Simulation summary

Ga₂GeZr [I4/mmm] | DFT-r2SCAN | density of electronic states g(E) within roughly 0.2 eV on either side of the Fermi level: 0.523 states/eV per atom | average band velocity magnitude at E_F: 5.319 10⁵ m/s | polarization-averaged intraband plasma energy: 5.711 eV | in-plane Drude plasma frequency: 5.568 eV | intraband plasma energy for polarisation parallel to the c axis: 5.987 eV | orientation-averaged ρλ product: 10.59 10⁻¹⁶ Ω m²
MoNi [Pmma], on the lattice of MoPt | DFT-HSE06 | density of electronic states g(E) within roughly 0.2 eV on either side of the Fermi level: 0.639 states/eV per atom | average band velocity magnitude at E_F: 4.004 10⁵ m/s
Ti2Pd3Ag [P4mm] | LAK | density of electronic states g(E) within roughly 0.2 eV on either side of the Fermi level: 0.410 states/eV per atom
SnV₅ [Cmmm] | TM | density of electronic states g(E) within roughly 0.2 eV on either side of the Fermi level: 0.926 states/eV per atom
AgTiZr₄ [P4/mmm] | DFT-r2SCAN | density of electronic states g(E) within roughly 0.2 eV on either side of the Fermi level: 1.147 states/eV per atom | polarization-averaged intraband plasma energy: 3.549 eV | in-plane Drude plasma frequency: 4.061 eV | intraband plasma energy for polarisation parallel to the c axis: 2.188 eV | orientation-averaged ρλ product: 12.64 10⁻¹⁶ Ω m² | ρλ figure of merit for basal-plane transport: 9.613 10⁻¹⁶ Ω m²
HfPd₃Se₅ [R3] | DFT-r2SCAN | density of electronic states g(E) within roughly 0.2 eV on either side of the Fermi level: 0.258 states/eV per atom | modulus of rigidity (Hill average): 29.89 GPa | aggregate Young's modulus Y (VRH): 80.16 GPa | elastic stiffness c11: 139.3 GPa | elastic stiffness c12: 67.69 GPa | elastic stiffness c13: 70.28 GPa
Au₂LaMgZn₂ [P3̄m1] | DFT-r2SCAN | density of electronic states g(E) within roughly 0.2 eV on either side of the Fermi level: 0.563 states/eV per atom
CuAl2-type CuIn₂ [I4/mcm] | DFT-r2SCAN | density of electronic states g(E) within roughly 0.2 eV on either side of the Fermi level: 0.346 states/eV per atom
Rh₃SiY₂ [R3̄m] | DFT-HSE06 | density of electronic states g(E) within roughly 0.2 eV on either side of the Fermi level: 0.407 states/eV per atom
B19 MoPt | MS-PBEl | density of electronic states g(E) within roughly 0.2 eV on either side of the Fermi level: 0.650 states/eV per atom | average band velocity magnitude at E_F: 3.986 10⁵ m/s
cubic BaMoO₃, -3% uniaxial strain along [111], other dimensions held | SG4 | density of electronic states g(E) within roughly 0.2 eV on either side of the Fermi level: 0.348 states/eV per atom | strain energy per atom: 12.38 meV per atom | longitudinal stress in uniaxial tension (+) or compression (−): -10.13 GPa
GeNi₆Si₂ [P6̄], on the lattice of Pd6GeSi2 | HISS+SOC | density of electronic states g(E) within roughly 0.2 eV on either side of the Fermi level: 0.240 states/eV per atom
Rh₅Ru [P4/mmm] | MS-PBEl | density of electronic states g(E) within roughly 0.2 eV on either side of the Fermi level: 1.094 states/eV per atom
ScFeO3 [Amm2] | TM (remark: not the ground state) | density of electronic states g(E) within roughly 0.2 eV on either side of the Fermi level: 0.292 states/eV per atom | spin polarization near the Fermi level: -39.08 % | largest local spin magnetic moment μ_spin: 3.824 Bohr magnetons; vs measured: ScFeO3 (R3c): ordered moment 3.71 μB (for Fe, 5 K, neutron powder diffraction)
AuNbTaTi [P4mm] | r2SCAN+SOC | density of electronic states g(E) within roughly 0.2 eV on either side of the Fermi level: 0.883 states/eV per atom
Rh₄W [I4/mmm] | DFT-r2SCAN | density of electronic states g(E) within roughly 0.2 eV on either side of the Fermi level: 0.973 states/eV per atom